{"compound": "NbSn2Se6", "space_group": "C2/m, #12", "system": "at 1 GPa", "method": "rev-vdW-DF2", "calculated electronic band gap [eV]": 0.00}
{"compound": "In6AlSb7", "space_group": "R3, #146", "method": "HISS", "calculated electronic band gap [eV]": 1.00}
{"compound": "ordered Ge0.5Sn0.5Te0.25S0.25Se0.5", "space_group": "Cm, #8", "system": "at 0.5 GPa", "method": "SCAN+rVV10", "calculated electronic band gap [eV]": 0.48}
{"compound": "europium disilicide (EuSi2)", "space_group": "I4_1/amd, #141", "method": "HISS", "calculated electronic band gap [eV]": 0.00}
{"compound": "Cs2NaInF6", "space_group": "Fm-3m", "method": "HSE06", "calculated electronic band gap [eV]": 7.76}
{"compound": "Sb6TeO12", "space_group": "R-3, #148", "method": "HLE16", "calculated electronic band gap [eV]": 3.02}
{"compound": "B2 strontium monotelluride", "system": "at 2 GPa", "experimental value": "SrTe (Fm-3m) at ambient pressure: smallest direct gap = 3.6 eV (optical spectroscopy)", "method": "M06-SX", "calculated electronic band gap [eV]": 0.99}
{"compound": "ZrW2SeS5", "space_group": "Cm", "system": "on the lattice of ZrHf2SeS5", "method": "LDA", "calculated electronic band gap [eV]": 0.00}
{"compound": "ordered Cd0.2Zn0.8O", "space_group": "Immm, #71", "system": "+4.5% [010] uniaxial strain", "method": "LAK", "calculated electronic band gap [eV]": 1.01}
{"compound": "Cu2SiSe4", "space_group": "I-42m, #121", "system": "(110)-plane biaxial strain: +2.4%", "method": "HSE06", "calculated electronic band gap [eV]": 0.00}
{"compound": "C18H16S2", "space_group": "P21/c", "system": "at 1.5 GPa", "method": "HSE06+D3(BJ)", "calculated electronic band gap [eV]": 3.34}
{"compound": "caesium lead bromide (CsPbBr3)", "space_group": "I4/mcm, #140", "method": "r2SCAN", "calculated electronic band gap [eV]": 2.22}
{"compound": "C6H2B2Cl2O4", "space_group": "P-1, #2", "system": "at 2 GPa", "method": "HSE06+D3", "calculated electronic band gap [eV]": 4.31}
{"compound": "C31H27NO", "space_group": "P1", "system": "+1.2% biaxial strain in the (100) plane", "method": "LDA", "calculated electronic band gap [eV]": 1.91}
{"compound": "Ta3Zr3VBi2", "space_group": "P-62m", "method": "r2SCAN+SOC", "calculated electronic band gap [eV]": 0.00}
{"compound": "Ag2CuAl3", "space_group": "P3m1, #156", "method": "PBEsol+SOC", "calculated electronic band gap [eV]": 0.00}
{"compound": "CaRu2BGe2", "space_group": "P4/mmm, #123", "method": "HSE06", "calculated electronic band gap [eV]": 0.00}
{"compound": "Ag2MnSiS4", "space_group": "I-42m, #121", "system": "magnetic moments in a 120° spiral", "method": "B3LYP", "calculated electronic band gap [eV]": 2.87}
{"compound": "Os3Pd4", "space_group": "C2/m, #12", "system": "constrained to the Fe3Pd4 lattice", "method": "HSE12s", "calculated electronic band gap [eV]": 0.00}
{"compound": "Ca4H6BrCl", "space_group": "C2/m, #12", "system": "+3% strain along the [010] axis, no transverse cell relaxation", "method": "PBEsol", "calculated electronic band gap [eV]": 1.41}
{"compound": "Au2CdSiSe4", "space_group": "I-42m, #121", "system": "constrained to the Ag2CdSiSe4 lattice", "method": "r2SCAN", "calculated electronic band gap [eV]": 0.00}
{"compound": "Ca3Al3Sn2NbO14", "space_group": "P321", "method": "optB88-vdW", "calculated electronic band gap [eV]": 3.30}
{"compound": "C6H8N2O2", "space_group": "P2_1/c, #14", "system": "at 1.5 GPa", "method": "HSE06+D3(BJ)", "calculated electronic band gap [eV]": 3.12}
{"compound": "Hf4NiPd7Sn4", "space_group": "P-43m, #215", "method": "r2SCAN+rVV10", "calculated electronic band gap [eV]": 0.00}
{"compound": "Ga2Al4N3P3", "space_group": "Cm, #8", "method": "HSEsol", "calculated electronic band gap [eV]": 0.99}
{"compound": "NaCl-type neptunium monobismuthide", "method": "optB88-vdW", "calculated electronic band gap [eV]": 0.00}
{"compound": "ordered Pb2SnS1.5Se1.5", "space_group": "Cm, #8", "method": "HSE06", "calculated electronic band gap [eV]": 0.60}
{"compound": "Rb2AuBr7", "space_group": "I4/mmm, #139", "method": "LDA", "calculated electronic band gap [eV]": 1.23}
{"compound": "Ta2OsIr2NiZn2", "space_group": "C222, #21", "system": "at 5 GPa", "method": "PBEsol", "calculated electronic band gap [eV]": 0.00}
{"compound": "Ge2Si5C", "space_group": "P3m1", "method": "HSE06", "calculated electronic band gap [eV]": 0.00}
{"compound": "K2SnBrI3", "space_group": "I4mm, #107", "method": "PBEsol", "calculated electronic band gap [eV]": 0.78}
{"compound": "ordered Zn0.5Mg0.5Se", "space_group": "Pmc2_1, #26", "method": "DD-r2SCANH", "calculated electronic band gap [eV]": 3.48}